DFT results

Compound & Symmetry & System & Method & Remark & Result & observed \\
\hline
NbCr2C2 & P-3m1 & - & r²SCAN & - & energy relative to the most stable decomposition products 10 meV/atom; N(E_F) 0.31 per eV per atom & - \\
CuHfMoS₄ & Imma & - & HSE06 & - & E_form -1.11 eV/atom & - \\
Er₃Ni₄Ge₄ & Immm & (114) surface plane, nonmagnetic calculation & r²SCAN & - & surface energy γ 1.52 J m⁻² & - \\
Hf3CdB4 & P3m1 & - & r²SCAN & - & γ at τ_max 4 %; ideal shear strength on the (001) plane along the a axis 2.6 GPa & - \\
Ti3As4 & C2/m & - & r2SCAN+rVV10 & - & atomic volume 17.4 Å³ per atom & - \\
VSi₂P₄ & R3m & double counting: fixed, bands: pbesol, kelvin: 600 & PBEsol+DMFT at 600 K with a fixed double counting, paramagnetic & - & paramagnetic DMFT band gap 0.0 eV; m*/m_band (DMFT) 1.66; γ_DMFT per f.u. 14.2 mJ/(mol K²); largest PM-state long-lived site magnetic moment along one axis calculated with DMFT 0.58 μ_B; largest instantaneous local magnetic moment along one axis from DMFT 1.86 μ_B & - \\
TaGa₂Ge₂ & P4₂/m & - & r²SCAN & - & E_form 0.07 eV/atom & - \\
Y₂PtAs₂ & Ibam & - & r²SCAN & - & atomic volume 22.8 Å³ per atom & - \\
Mg5Se3 & P-3m1 & - & r2SCAN+rVV10 & - & D_calc 3.06 g/cm3; energy relative to the most stable decomposition products 217 meV/atom; atomisation energy per atom 3.04 eV/atom & - \\
SrSn₂ & P3̄m1 & - & r2SCAN+rVV10 & - & bulk modulus 40 GPa & - \\
LiScSn & F4̄3m & - & r²SCAN & - & atomic volume 25.1 Å³ per atom & - \\
Mg2AlNbO6 & R3 & - & G0W0 with the Bethe-Salpeter equation (from r2SCAN) & - & calculated E_g^opt (G0W0+BSE) 5.09 eV; lowest direct excitonic transition energy from G₀W₀ and the Bethe–Salpeter equation 5.10 eV; calculated excitonic binding energy entering the optical bandgap 1.27 eV & - \\
Ca3Y3Ni4Al6O24 & R-3c & - & r²SCAN & - & largest site-resolved magnetic moment 0.88 μ_B; net magnetization 0.03 T; FM stabilisation energy against the most favourable competing order 16 meV per magnetic atom & - \\
MoFe₃Au₃ZnSn & P4mm & - & r²SCAN & the magnetic order is undecided & largest site-resolved magnetic moment 3.12 μ_B; net magnetization 0.66 T; Fermi-level spin polarization magnitude 25 %; FM stabilisation energy against the most favourable competing order 0.0 meV per magnetic atom & - \\
NbSnSb & Fmmm & - & PBEsol+DMFT at 600 K with a fixed double counting, paramagnetic & - & paramagnetic DMFT band gap 0.0 eV; m*/m_band (DMFT) 1.08; γ_DMFT per f.u. 2.7 mJ/(mol K²); largest instantaneous local magnetic moment along one axis from DMFT 1.73 μ_B; largest PM-state long-lived site magnetic moment along one axis calculated with DMFT 0.08 μ_B & - \\
Zr₈CoNi₅Pd₃Pb₈ & R3m & (112̄0) surface plane & PBEsol & - & surface energy γ 1.65 J m⁻² & - \\
Na₂FeO₃ & Cc & - & r2SCAN+U & - & largest site-resolved magnetic moment 3.12 μ_B; net magnetization 0.00 T; FM stabilisation energy against the most favourable competing order -8 meV per magnetic atom & - \\
AgBr (silver bromide) & P4̄2₁m & - & r2SCAN+rVV10 & - & D_calc 6.44 g/cm3; energy relative to the most stable decomposition products 27 meV/atom; atomisation energy per atom 2.73 eV/atom & AgBr (Fm-3m): density = 6.47 g/cm³ (single crystal, 293 K), cohesive energy = 118.7 kcal/mol, or 2.574 eV per atom (298 K) \\
Mn₆FeIr₄Ga & I4̄m2 & - & r²SCAN & - & net magnetization 0.32 μB/atom & - \\
CrRu₃Si₄ & R3 & - & r²SCAN & - & atomic volume 12.8 Å³ per atom & - \\
SrMnO₂(SO₄) & P2₁ & - & r2SCAN+U & the magnetic order is undecided & largest site-resolved magnetic moment 2.72 μ_B; net magnetization 0.30 T; FM stabilisation energy against the most favourable competing order 0.0 meV per magnetic atom & - \\
Tl₂Re₃Cl₁₈ & P1 & (110) surface plane & r2SCAN+rVV10 & may be polar & surface energy γ 0.14 J m⁻² & - \\
ZnZrO₃ (zinc zirconate) & R3m & - & r²SCAN & - & D_calc 5.71 g/cm3; energy relative to the most stable decomposition products 150 meV/atom; atomisation energy per atom 5.89 eV/atom & - \\
MgGeO₃ (magnesium metagermanate) & Cc & - & r²SCAN & - & bulk modulus 80 GPa & MgGeO3 (ilmenite, R-3): bulk modulus = 187 GPa (cubic-anvil XRD) \\
CdPo (cadmium polonide) & F4̄3m & - & r²SCAN & - & atomic volume 38.5 Å³ per atom & volume = 37.01 Å³/atom (diffraction) \\
NaNbN₂ & R3̄m & (101̄7) surface plane & r²SCAN & - & surface energy γ 0.92 J m⁻² & - \\
AgCo3Ru4O12 & Im-3 & (100) surface & r²SCAN & - & surface energy γ 1.51 J m⁻² & - \\
La₃AuO₆ & P1̄ & nonmagnetic calculation & r²SCAN & - & atomic volume 16.9 Å³ per atom & - \\
Cu₂CdGeTe₃Se & Cm & - & HSE06+D3 & - & calculated band gap 0.79 eV & - \\
Al5N4 & Cmc21 & - & r²SCAN & - & D_calc 3.11 g/cm3; energy relative to the most stable decomposition products 119 meV/atom; atomisation energy per atom 5.46 eV/atom; N(E_F) 0.06 per eV per atom & - \\
Ru₃O₄ & Pmn2₁ & - & r²SCAN & - & largest site-resolved magnetic moment 1.03 μ_B; net magnetization 0.00 T; Fermi-level spin polarization magnitude 0.00 % & - \\
CaSiO₃ (calcium metasilicate) & R3̄ & - & r²SCAN & - & net magnetization 0.00 μB/atom & - \\